4H-CSi by PBE+D3(BJ) → cell volume per atom 10.3 Å3/atom [experiment: CSi (R3m): volume 10.34 Å³/atom (diffraction)]
rocksalt AgCl, 1 GPa by GFN1-xTB (tight binding) → cell volume per atom 21.4 Å3/atom [experiment: AgCl (Fm-3m) at ambient pressure: volume 21.33 Å³/atom (diffraction)]
Pt-Al compound Pt2Al3 in P-3m1, No. 164, 4 GPa by DFT-PBE → cell volume per atom 15.9 Å3/atom
Te in Pm-3m, No. 221, -2.4% isotropic strain within the (001) plane by DFT-PBEsol → cell volume per atom 30.2 Å3/atom [experiment: unstrained Te (P3121): volume 33.99 Å³/atom (diffraction)]